Calculated properties

## AlAs3GaIn (space group Pmm2), +1.5% [001] uniaxial strain
GGA-PBEsol results
lattice parameter along the a axis: 4.089 Å
length of lattice vector b: 12.28 Å
c: 5.897 Å
calculated density: 4.892 g/cm³
average nearest-neighbour interatomic distance: 2.492 Å
d_min(As–first shell): 2.458 Å

## Y2ZrO5 (space group C2/c), +2.25% biaxial strain in the (001) plane
GGA-PBEsol results
lattice parameter along the a axis: 11.98 Å
length of lattice vector b: 5.611 Å
c: 7.566 Å
calculated density: 5.053 g/cm³
average nearest-neighbour interatomic distance: 2.133 Å
d_min(Zr–first shell): 2.100 Å

## AsBaY (space group I4/mmm)
GGA-PBE results
lattice parameter along the a axis: 4.458 Å
c: 17.58 Å
calculated density: 5.724 g/cm³
average nearest-neighbour interatomic distance: 2.957 Å
d_min(As–first shell): 2.860 Å
longest As–neighbour distance in the first coordination sphere: 3.479 Å

## MnS (space group R-3m)
GGA-PBE results
lattice parameter along the a axis: 3.641 Å
c: 8.828 Å
calculated density: 4.276 g/cm³
average nearest-neighbour interatomic distance: 2.566 Å
lab value: MnS (cubic, Fm-3m): density = 3.99 g/cm³ (theoretical density)

## V2Te3 (space group R-3), +1% biaxial strain in the (0001) plane
GGA-PBE results
lattice parameter along the a axis: 6.923 Å
c: 18.30 Å
calculated density: 6.357 g/cm³
average nearest-neighbour interatomic distance: 2.761 Å
d_min(V–first shell): 2.759 Å
longest V–neighbour distance in the first coordination sphere: 3.065 Å

## Ga2InMn3Ni6 (space group P-3m1), (0001) plane strained biaxially by +2.4%
GGA-PBE results
lattice parameter along the a axis: 4.254 Å
c: 10.12 Å
calculated density: 8.075 g/cm³
average nearest-neighbour interatomic distance: 2.470 Å
d_min(Mn–first shell): 2.439 Å
longest Mn–neighbour distance in the first coordination sphere: 3.002 Å

## Fe2Mn2Ni3Pd (space group P4mm)
GGA-PBEsol results
lattice parameter along the a axis: 2.633 Å
c: 13.72 Å
calculated density: 8.800 g/cm³
average nearest-neighbour interatomic distance: 2.499 Å
d_min(Fe–first shell): 2.466 Å
longest Fe–neighbour distance in the first coordination sphere: 2.640 Å

## InAlPAs (space group Pmm2), -0.5% uniaxial strain along [001]
GGA-PBEsol results
lattice parameter along the a axis: 4.074 Å
length of lattice vector b: 4.101 Å
c: 5.743 Å
calculated density: 4.287 g/cm³
average nearest-neighbour interatomic distance: 2.450 Å
d_min(As–first shell): 2.459 Å

## CoCrTa (space group Amm2)
GGA-PBE results
lattice parameter along the a axis: 7.991 Å
length of lattice vector b: 4.815 Å
c: 8.238 Å

## O4Sn3Zn (space group R3m), at 1 GPa
rev-vdW-DF2 results
lattice parameter along the a axis: 3.721 Å
c: 33.40 Å
calculated density: 6.040 g/cm³
average nearest-neighbour interatomic distance: 2.149 Å
d_min(Zn–first shell): 2.013 Å
longest Zn–neighbour distance in the first coordination sphere: 2.168 Å

## Ge2SbV (space group P3m1)
r2SCAN+D3(BJ) results
lattice parameter along the a axis: 3.913 Å
c: 20.41 Å
calculated density: 5.854 g/cm³
average nearest-neighbour interatomic distance: 2.560 Å

## CoAg (space group P-6m2), -1% biaxial strain in the (11-20) plane
GGA-PBEsol results
lattice parameter along the a axis: 2.651 Å
c: 4.430 Å
calculated density: 10.18 g/cm³
average nearest-neighbour interatomic distance: 2.651 Å
d_min(Co–first shell): 2.651 Å
longest Co–neighbour distance in the first coordination sphere: 2.702 Å

## Sr2HfTiO6 (space group Amm2), -1% biaxial strain in the (001) plane
GGA-PBE results
lattice parameter along the a axis: 7.921 Å
length of lattice vector b: 5.708 Å
c: 5.864 Å
calculated density: 6.234 g/cm³
average nearest-neighbour interatomic distance: 2.080 Å
d_min(Hf–first shell): 2.021 Å

## In3GaN4 (space group P3m1)
GGA-PBE results
lattice parameter along the a axis: 3.493 Å
c: 11.37 Å
calculated density: 6.498 g/cm³
average nearest-neighbour interatomic distance: 2.098 Å
d_min(N–first shell): 1.952 Å
longest N–neighbour distance in the first coordination sphere: 2.204 Å

## cubic O2Zr
GGA-PBEsol results
lattice parameter along the a axis: 5.054 Å
calculated density: 6.341 g/cm³
average nearest-neighbour interatomic distance: 2.188 Å
d_min(Zr–first shell): 2.188 Å
longest Zr–neighbour distance in the first coordination sphere: 2.188 Å
lab value: a = 5.12 Å (cubic fluorite, value depends on stabiliser content), density = 5.9 g/cm³ (cubic, stabilised with CaO)

## Ag6SnZn (space group Pmm2), at 5 GPa
r2SCAN meta-GGA results
lattice parameter along the a axis: 4.658 Å
length of lattice vector b: 5.816 Å
c: 4.986 Å
calculated density: 10.22 g/cm³
average nearest-neighbour interatomic distance: 2.833 Å
d_min(Ag–first shell): 2.809 Å

## Ag2Br2INa (space group P3m1), (11-20) plane strained biaxially by +1%
GGA-PBEsol results
lattice parameter along the a axis: 4.229 Å
c: 10.08 Å
calculated density: 5.651 g/cm³
average nearest-neighbour interatomic distance: 2.884 Å
d_min(Na–first shell): 2.934 Å
longest Na–neighbour distance in the first coordination sphere: 3.220 Å

## cotunnite-type BaH2, +1.2% [100] uniaxial strain
GGA-PBEsol results
lattice parameter along the a axis: 6.712 Å
length of lattice vector b: 4.097 Å
c: 7.687 Å
calculated density: 4.379 g/cm³
average nearest-neighbour interatomic distance: 2.627 Å
d_min(Ba–first shell): 2.552 Å
lab value: BaH2 (Pnma): a = 6.792, b = 4.168, c = 7.858 Å (diffraction, on the paper's own axes); unstrained BaH2 (Pnma): density = 4.16 g/cm³

## IPdSb (space group Pca2_1)
PBE+D3(BJ) results
lattice parameter along the a axis: 6.639 Å
length of lattice vector b: 6.838 Å
c: 6.644 Å
calculated density: 7.820 g/cm³
average nearest-neighbour interatomic distance: 2.731 Å
d_min(I–first shell): 2.863 Å

## Co3Fe7NiPd3 (space group P4mm), (001) plane strained biaxially by +2.4%
GGA-PBE results
lattice parameter along the a axis: 2.794 Å
c: 22.68 Å
calculated density: 8.871 g/cm³
average nearest-neighbour interatomic distance: 2.535 Å
d_min(Pd–first shell): 2.677 Å
longest Pd–neighbour distance in the first coordination sphere: 2.794 Å

## HfMoN2 (space group P-3m1), (0001) plane strained biaxially by +3%
GGA-PBE results
lattice parameter along the a axis: 3.050 Å
c: 5.704 Å
calculated density: 10.93 g/cm³
average nearest-neighbour interatomic distance: 2.260 Å
d_min(N–first shell): 2.254 Å
longest N–neighbour distance in the first coordination sphere: 2.278 Å

## AlVC2 (space group P63mc)
GGA-PBEsol results
lattice parameter along the a axis: 3.292 Å
c: 9.823 Å
calculated density: 3.673 g/cm³
average nearest-neighbour interatomic distance: 1.901 Å

## CdMgO4Zn2 (space group P3m1), (0001) plane strained biaxially by +0.75%
r2SCAN meta-GGA results
lattice parameter along the a axis: 3.338 Å
c: 21.56 Å
calculated density: 5.290 g/cm³
average nearest-neighbour interatomic distance: 2.005 Å
d_min(Cd–first shell): 2.149 Å
longest Cd–neighbour distance in the first coordination sphere: 2.232 Å

## HfPtSe4 (space group P2/m), +1.5% [001] uniaxial strain
PBE+D3(BJ) results
lattice parameter along the a axis: 5.847 Å
length of lattice vector b: 3.734 Å
c: 6.202 Å
calculated density: 8.458 g/cm³
average nearest-neighbour interatomic distance: 2.577 Å
d_min(Pt–first shell): 2.544 Å

## W3ZrS4Se4 (space group P-6m2), -2.4% biaxial strain in the (0001) plane
PBE+D3(BJ) results
lattice parameter along the a axis: 3.199 Å
c: 25.33 Å
calculated density: 8.037 g/cm³
average nearest-neighbour interatomic distance: 2.502 Å
d_min(W–first shell): 2.416 Å
longest W–neighbour distance in the first coordination sphere: 2.522 Å

## NbSi2Zr (space group Pmmm), at 7.5 GPa
GGA-PBEsol results
lattice parameter along the a axis: 3.655 Å
length of lattice vector b: 3.784 Å
c: 4.531 Å
calculated density: 6.367 g/cm³
average nearest-neighbour interatomic distance: 2.631 Å
d_min(Zr–first shell): 2.631 Å

## RuCuAl4 (space group P4/nmm), +1% biaxial strain in the (001) plane
GGA-PBE results
lattice parameter along the a axis: 4.176 Å
c: 11.52 Å
calculated density: 4.504 g/cm³
average nearest-neighbour interatomic distance: 2.529 Å
d_min(Cu–first shell): 2.516 Å
longest Cu–neighbour distance in the first coordination sphere: 2.559 Å

## HgKO2Rb (space group I4mm), +1.2% [001] uniaxial strain
GGA-PBE results
lattice parameter along the a axis: 4.111 Å
c: 14.46 Å
calculated density: 4.855 g/cm³
average nearest-neighbour interatomic distance: 2.321 Å
d_min(O–first shell): 2.006 Å
longest O–neighbour distance in the first coordination sphere: 2.006 Å

## diamond (C), (111) plane strained biaxially by +1.5%
GGA-PBE results
lattice parameter along the a axis: 3.608 Å
calculated density: 3.399 g/cm³
average nearest-neighbour interatomic distance: 1.546 Å
d_min(C–first shell): 1.546 Å
longest C–neighbour distance in the first coordination sphere: 1.567 Å
ε⊥ (normal to the (111) plane): -0.149 %
lab value: unstrained C (cubic, Fd-3m): density = 3.51 g/cm³; unstrained C (diamond, Fd-3m): a = 3.567 Å (298 K, natural specimen, X-ray diffraction)

## S3SeTiW (space group P3m1), (0001) plane strained biaxially by +0.75%
PBE+D3(BJ) results
lattice parameter along the a axis: 3.280 Å
c: 11.98 Å
calculated density: 6.054 g/cm³
average nearest-neighbour interatomic distance: 2.441 Å
d_min(Ti–first shell): 2.418 Å
longest Ti–neighbour distance in the first coordination sphere: 2.424 Å

## Co3LiO6 (space group C2/m), (001) plane strained biaxially by -1%
GGA-PBEsol results
lattice parameter along the a axis: 4.769 Å
length of lattice vector b: 8.231 Å
c: 5.124 Å
calculated density: 4.861 g/cm³
average nearest-neighbour interatomic distance: 1.880 Å
d_min(Li–first shell): 2.126 Å

## Eu2FeSb2 (space group P6_3mc)
PBE+U results
lattice parameter along the a axis: 4.781 Å
c: 14.94 Å